DyVO4 (I41/amd): theory against experiment

### C11
| source | value | notes |
|---|---|---|
| revPBE+D3 | 250 GPa | calculated |
| LAK | 251 GPa | calculated |
| r2SCAN+rVV10 | 277 GPa | calculated |
| GGA-PBEsol | 258 GPa | calculated |
| BEEF-vdW | 224 GPa | calculated |
| DFT-LDA | 287 GPa | calculated |
| r2SCAN meta-GGA | 265 GPa | calculated |
| revPBE | 209 GPa | calculated |
| HSEsol | 275 GPa | calculated |
| RPBE | 201 GPa | calculated |
| GGA-PBE | 231 GPa | calculated |
| revTPSS | 243 GPa | calculated |
| PBE0 | 254 GPa | calculated |
| HSE06 hybrid DFT | 252 GPa | calculated |
| measured | 242 GPa | tetragonal I4_1/amd, 298 K, Brillouin scattering |

### Lattice constant a
| source | value | notes |
|---|---|---|
| GGA-PBEsol | 7.121 Å | calculated |
| PBE+D3 | 7.14 Å | calculated |
| r2SCAN+D3 | 7.099 Å | calculated |
| BEEF-vdW | 7.22 Å | calculated |
| r2SCAN0 | 7.083 Å | calculated |
| DFT-LDA | 7.033 Å | calculated |
| vdW-DF-cx | 7.121 Å | calculated |
| PBE+U | 7.193 Å | calculated |
| B3LYP | 7.182 Å | calculated |
| HSE06 hybrid DFT | 7.127 Å | calculated |
| r2SCAN meta-GGA | 7.121 Å | calculated |
| PBE0 | 7.125 Å | calculated |
| GGA-PBE | 7.193 Å | calculated |
| rev-vdW-DF2 | 7.142 Å | calculated |
| measured | 7.135 Å | diffraction |
| measured | 7.148 Å | powder |
| measured | 7.143 Å | diffraction |
| measured | 7.145 Å | zircon type |

### Volume
| source | value | notes |
|---|---|---|
| PBE0 | 13.23 Å³/atom | calculated |
| r2SCAN+rVV10 | 13.13 Å³/atom | calculated |
| optB88-vdW | 13.44 Å³/atom | calculated |
| r2SCAN+D4 | 13.16 Å³/atom | calculated |
| vdW-DF-cx | 13.22 Å³/atom | calculated |
| LAK | 13.53 Å³/atom | calculated |
| r2SCAN meta-GGA | 13.27 Å³/atom | calculated |
| HSE06 hybrid DFT | 13.23 Å³/atom | calculated |
| PBE+U | 13.62 Å³/atom | calculated |
| SOGGA | 13.12 Å³/atom | calculated |
| vdW-DF2 | 14.2 Å³/atom | calculated |
| GGA-PBE | 13.6 Å³/atom | calculated |
| DFT-LDA | 12.72 Å³/atom | calculated |
| GGA-PBEsol | 13.16 Å³/atom | calculated |
| measured | 13.42 Å³/atom | diffraction |
| measured | 13.34 Å³/atom | diffraction |